Calculated properties

MoTl$_3$H$_5$TeO$_9$ (No. 1) / HSE06 / calculated least direct gap: 4.23 eV / calculated band gap with spin-orbit coupling: 3.82 eV
ordered Hg$_{0.5}$Zn$_{0.5}$I$_2$ (No. 50) / HSE06 / calculated least direct gap: 2.41 eV / calculated band gap with spin-orbit coupling: 2.07 eV
Sr$_4$N$_2$IF (No. 166) / HSE06 / calculated least direct gap: 2.68 eV
NbAgK$_2$O$_4$ (No. 38) / r2SCAN / calculated least direct gap: 2.71 eV
PbSb$_2$Se$_2$S$_2$ (No. 166) / HSE06 / calculated least direct gap: 0.44 eV
AlCuSi$_2$As$_4$ (No. 7) / HSE06 / calculated least direct gap: 0.64 eV
α-molybdenum trioxide / r2SCAN / calculated least direct gap: 3.26 eV [observed: MoO3 (orthorhombic alpha-MoO3, Pnma): smallest direct gap = 3.2 eV (nanostructure, diffuse reflectance spectroscopy)]
Pd$_2$OBr$_2$ (No. 141) / HSE06+D3 / calculated least direct gap: 2.19 eV / density: 6.41 g/cm³ / energy above competing phases: 43 meV/atom
ScNaAs$_2$O$_7$ (No. 5), non-spin-polarized / r2SCAN / calculated least direct gap: 4.67 eV
RbAs (P212121) / HSE06 / calculated least direct gap: 1.25 eV
SbAsTe$_3$ (No. 156) / HSE06 / calculated least direct gap: 0.57 eV
ThTe$_2$I$_2$ (No. 12) / HSE06 / calculated least direct gap: 1.58 eV
CdHfCl6 (#163) / HSE06+D3 / calculated least direct gap: 5.07 eV / density: 3.99 g/cm³ / energy above competing phases: -5 meV/atom
NaHCl$_2$ (No. 166) / r²SCAN+rVV10 / calculated least direct gap: 6.25 eV
ZrPdCl$_6$ (No. 2) / HSE06+D3 / calculated least direct gap: 2.59 eV / density: 3.48 g/cm³
AlLiCs$_2$Cl$_6$ (No. 225) / HSE06 / calculated least direct gap: 5.39 eV